Calculated properties

DFT-PBEsol gives rock-salt SnSb [Fm-3m] (-1% uniaxial strain along [001]) a D(E) averaged from about 0.2 eV below to about 0.2 eV above E<sub>F</sub> of 0.441 states/eV per atom, an average electron speed at the Fermi level of 13.63 10⁵ m/s, an elastic strain energy of 1.335 meV per atom and a uniaxial stress (tension positive) of -1.516 GPa. PET-OMAD-S+D3(BJ) (machine-learned potential) predicts that CdSiP2 [I-42d] (on the lattice of CdSiAs2) has a wavenumber of the lowest-lying optical phonon at the Brillouin zone centre (negative if imaginary) of 70.39 cm^-1. DFT (LDA) gives monoclinic titanium vanadium niobium oxide (TiV<sub>2</sub>NbO<sub>8</sub>) [No. 6] (-3% uniaxial deformation along [001]) a D(E) averaged from about 0.4 eV below to about 0.4 eV above E<sub>F</sub> of 0.364 states/eV per atom, a spin polarisation near the Fermi level of 40.75 % and a maximum local spin moment of 1.177 μ_B. DFT (r2SCAN) gives Pt3GeSi [Cmcm] (-2% biaxial strain in the (001) plane) (remark: doubtful) a D(E) averaged from about 0.2 eV below to about 0.2 eV above E<sub>F</sub> of 0.304 states/eV per atom and an elastic strain energy of 7.693 meV per atom. PBE+D3(BJ) gives rhombohedral FePSe<sub>3</sub> [No. 148] ((0001) in-plane biaxial strain of -1.2%) (remark: doubtful) a lattice parameter a of 6.086 Å, a lattice parameter c of 17.43 Å, a mass density of 5.769 g/cm^3, a nearest-neighbor distance averaged over all atoms of 2.294 Å, a d<sub>min</sub>(P–first shell) of 2.162 Å and a maximum distance from P to its first-shell neighbors of 2.311 Å. DFT (LDA) gives hexagonal niobium monocarbide [No. 194] an average volume per atom of 11 Å³/atom. In the lab, NbC (Fm-3m) shows a volume of 11.16 Å³/atom (diffraction). DFT-PBEsol predicts that hexagonal scandium aluminum nitride (ScAl<sub>2</sub>N<sub>3</sub>) [No. 186] (+3.38% shear, axes [1-100] and [11-20]) has a calculated smallest valence-to-conduction band gap at the same k-point of 3.191 eV. DFT (r2SCAN) predicts that hexagonal intermetallic TiWAl [No. 187] (at p = 5 GPa) has an average volume per atom of 15 Å³/atom. SevenNet-l3i5 (machine-learned potential) predicts that antifluorite lithium sulphide ((110) in-plane biaxial strain of +2.4%) has an elastic strain energy of 4.563 meV per atom and an average in-plane normal stress (+ tensile, − compressive) of 1.859 GPa. HSE06@PBE gives cubic lithium barium rhenium oxide (LiBa<sub>2</sub>ReO<sub>6</sub>) [No. 225] (constrained to the LiSr<sub>2</sub>ReO<sub>6</sub> lattice) a calculated smallest valence-to-conduction band gap at the same k-point of 3.683 eV. DFT-PBE predicts that an ultrathin sheet of In<sub>3</sub>GaSe<sub>3</sub>S (-2.4% equibiaxial in-plane strain) (remark: doubtful) has an ionization potential of 5.7 eV. DFT-PBEsol gives orthorhombic scandium indium nitride (Sc<sub>2</sub>InN<sub>3</sub>) [No. 71] a lattice parameter a of 3.214 Å, a unit-cell edge length b of 4.530 Å, a lattice parameter c of 9.560 Å, a mass density of 5.887 g/cm^3 and a nearest-neighbor distance averaged over all atoms of 2.221 Å. DFT-PBE predicts that tetragonal strontium manganese silicide (SrMn<sub>2</sub>Si<sub>2</sub>) [No. 99] has a D(E) averaged from about 0.2 eV below to about 0.2 eV above E<sub>F</sub> of 0.574 states/eV per atom, a spin polarisation near the Fermi level of -51.82 % and a maximum local spin moment of 2.279 μ_B. PBE+D3(BJ) predicts that monoclinic vanadium tin selenide (VSnSe<sub>4</sub>) [No. 10] has a formation enthalpy of -0.4 eV atom⁻¹. DFT (LDA) gives 2H delafossite copper gallium oxide a modulus of rigidity (Hill average) of 54.74 GPa, an isotropic Young's modulus in the Voigt–Reuss–Hill (VRH) scheme of 148.6 GPa, a C11 of 248.2 GPa, a C12 of 88.90 GPa and a C13 of 114.3 GPa. rev-vdW-DF2 predicts that tetragonal Ge<sub>2</sub>ZnO<sub>3</sub> [No. 99] has a calculated bandgap of 0.9 eV.